CoGe2 in Pnnm was studied in r2SCAN+rVV10, where its volume equals 14.8 Å³ per atom.
Within LDA, γ-gallium selenide (remark: doubtful: it includes the strain energy of another functional's geometry) is found to have a ΔH_f of -0.55 eV atom⁻¹. In experiments on GaSe (P-6m2), the formation enthalpy is -159 kJ/mol (298 K).
Within SCAN0, ordered CsAgSe0.5Te0.5 in P4mm is found to have a calculated bandgap energy of 2.52 eV.
SrO4I2 in Ccce was studied in r2SCAN+D3(BJ), where its volume equals 19.0 Å³ per atom.
lead diselenide (PbSe2) in I4/mcm ((001) biaxial strain, ε = +1.5%) was studied in PBEsol, where its strain energy equals 3.222 meV/atom and its half-trace of the in-plane stress tensor (compression negative) equals 1.302 GPa.
Si3C in C2/m ((001) biaxial strain, ε = +0.75%) was studied in PBEsol, where its cell parameter a equals 12.83 Å, its b lattice parameter equals 3.356 Å, its lattice parameter c equals 6.055 Å, its ρ equals 2.722 g/cm3, its average distance from each atom to its closest neighbor equals 1.967 Å and its minimum distance from Si to its nearest neighbors equals 1.989 Å.
BaTaO3 in Pm-3m was studied in LDA, where its ΔH_f equals -3.53 eV atom⁻¹.
HfZrSn2Se8 in I-4m2 was studied in PBEsol, where its volume equals 27.0 Å³ per atom.
CaO in F-43m was studied in PBEsol, where its volume equals 17.5 Å³ per atom. Experimentally, CaO (Fm-3m) has a volume of 13.92 Å³/atom (298 K, diffraction).
Ti2CuAg3 in P-6m2 ((11-20) biaxial strain, ε = +1.5%) was studied in r2SCAN, where its cell parameter a equals 4.594 Å, its lattice parameter c equals 5.406 Å, its ρ equals 8.234 g/cm3, its average distance from each atom to its closest neighbor equals 2.608 Å, its minimum distance from Cu to its nearest neighbors equals 2.625 Å and its distance from copper to the furthest atom in its first coordination sphere equals 2.997 Å.
BaBeSbH in P3m1 (with the lattice vectors of SrBeSbH) was studied in AM05, where its lowest zone-center optical phonon frequency (negative if imaginary) equals 129.9 1/cm, its average high-frequency dielectric constant equals 11.11, its mean long-wavelength refractive index equals 3.333 and its signed birefringence (n_ε − n_ω) equals -0.256.
FeSi-type RuSi in P213 was studied in PBEsol+DMFT, where its largest screened d-shell local moment in the paramagnetic phase equals 0.063 Bohr magnetons and its maximum short-time (τ = 0) d-shell moment equals 1.419 Bohr magnetons.
Within r2SCAN+rVV10, ordered Cd0.2Hg0.6Zn0.2S in Imm2 (pressure: 2 GPa) is found to have a volume of 23.4 Å³ per atom.
Within r2SCAN+D3(BJ), Hf2ZrS6 in P-31m is found to have a volume of 22.4 Å³ per atom.
Al2Ga2TiO8 in C2/m was studied in LDA (remark: doubtful), where its harmonic average of the effective mass of holes over crystal directions equals 3.380 m₀.
Hf4ZnAlN2 in P-6m2 was studied in LDA, where its near-Fermi-level density of states (DOS, window half-width ≈ 0.2 eV) equals 0.305 states/eV per atom.
Within PET-OMat-S (machine-learned potential), TiMoInC in P63mc is found to have a ΔH_f of -0.43 eV atom⁻¹.
Within HSEsol, MgIn2HfO6 in R3 (-1.5% uniaxial deformation along [11-20]) is found to have a calculated E_g (direct) of 4.163 eV.
Within PBEsol, Th2NBiO in P3m1 is found to have a ΔH_f of -2.02 eV atom⁻¹.
BaRu2C2 in I4/mmm was studied in PET-OMat-S (machine-learned potential), where its lowest zone-center optical phonon frequency (negative if imaginary) equals 23.15 1/cm.
Within PBEsol, Be3MgSeTe3 in R3m is found to have an elastic constant C13 of 28.34 GPa, an elastic constant C33 of 123.8 GPa, an elastic constant C44 of 18.54 GPa, a ν_H of 0.287, a longitudinal wave velocity of the polycrystalline aggregate of 4.423 km/s and a transverse wave speed c_T in a polycrystalline solid of 2.417 km/s.
Within WC, ordered Hf0.25Zr0.75O2 in C222 is found to have a volume of 14.2 Å³ per atom.
Within r2SCAN, In2GaAlO6 in P-6m2 (+2.4% biaxial strain in the (0001) plane) (remark: without LO-TO splitting) is found to have a highest Γ-point phonon frequency of 761 1/cm.
ruthenium tetroxide (RuO4) in C2/c was studied in HSE06+D3, where its minimum distance from O to its nearest neighbors equals 1.670 Å and its distance from oxygen to the furthest atom in its first coordination sphere equals 1.670 Å.
Within optB88-vdW, CoAl2 in Fm-3m is found to have an elastic constant C44 of 47.33 GPa, a ν_H of 0.312, a longitudinal wave velocity of the polycrystalline aggregate of 6.632 km/s, a transverse wave speed c_T in a polycrystalline solid of 3.465 km/s and a Debye temperature Θ_D from the average sound velocity of 468.1 K.
ordered Ba0.5Ca0.5F in R-3m was studied in HSE06 (remark: doubtful: it includes the strain energy of another functional's geometry), where its ΔH_f equals -3.01 eV atom⁻¹.
Nb4MoSi in Cmmm was studied in PET-OMat-S (machine-learned potential), where its volume equals 17.0 Å³ per atom.
Within PBEsol, ordered Al0.2Sc0.4In0.4N in Imm2 is found to have a volume of 11.2 Å³ per atom.
Cu2InAlTe4 in I-42m was studied in PBEsol, where its volume equals 28.2 Å³ per atom.
HfVTi2N4 in Cmmm was studied in HSE06, where its calculated bandgap energy equals 0.00 eV.
Y6In2GaP3 in C2/m was studied in HSE06, where its near-Fermi-level density of states (DOS, window half-width ≈ 0.4 eV) equals 0.379 states/eV per atom, its G_VRH equals 38.47 GPa, its Hill Young's modulus E_H equals 96.28 GPa, its highest Gamma-point phonon wavenumber of the calculated cell equals 311.9 1/cm, its mixing energy relative to Y2InP and Y2GaP in the R-3m structure equals 9.968 meV/atom and its ν_H equals 0.252.
Within TM, TiCrRu5Ir in Amm2 (pressure: 4 GPa) is found to have a volume of 13.4 Å³ per atom.